DFT results

DFT (r2SCAN) predicts that Co3LiC (No. 221) has a volume of 11 Å³ per atom.
DFT (r2SCAN) gives SnSr2GeO6 (No. 148) a volume of 12 Å³ per atom.
hybrid DFT (HSE06) gives ThLuO2N (No. 156) a volume of 15 Å³ per atom.
r2SCAN+U gives Ta4Be3CeO12 (No. 2) a volume of 10 Å³ per atom.
DFT (r2SCAN) predicts that Ni3In2Pb (P6/mmm) has a volume of 17 Å³ per atom.
r2SCAN+rVV10 predicts that RbV2OTe2 (P4/mmm) has a volume of 23 Å³ per atom.
r2SCAN+rVV10 predicts that Y2SiCl2 (R-3m) has a volume of 26 Å³ per atom.
DFT (PBE) gives NiCr3As4 (No. 51) a volume of 16 Å³ per atom.
DFT (r2SCAN) predicts that Gd3Ag2In (P-3m1) has a volume of 25 Å³ per atom.
DFT (r2SCAN) predicts that Tb(OH)3 (P2/m) has a volume of 14 Å³ per atom. Experiment gives Tb(OH)3 (P63/m) a volume of 8.86 Å³/atom (diffraction).
DFT (r2SCAN) predicts that ordered SrSe0.5S0.5 (No. 166) has a volume of 29 Å³ per atom.
r2SCANh gives PbF2 (P63mc) a volume of 17 Å³ per atom. In experiments on PbF2 (Fm-3m), the volume is 17.46 Å³/atom (diffraction).
DFT (r2SCAN) predicts that BaAl2Te4 (P4/nbm) has a volume of 36 Å³ per atom. In the lab, it shows a volume of 34.77 Å³/atom (diffraction).
r2SCAN+rVV10 predicts that HgCsAs (No. 129) has a volume of 32 Å³ per atom.
DFT (r2SCAN) gives NiAs-type VP a volume of 14 Å³ per atom. When it is measured, the volume is 13.62 Å³/atom (diffraction).
DFT (r2SCAN) gives HgNa2O2 (No. 139) a volume of 15 Å³ per atom. In experiments on HgNa2O2 (I4/mmm), the volume is 15.49 Å³/atom (diffraction).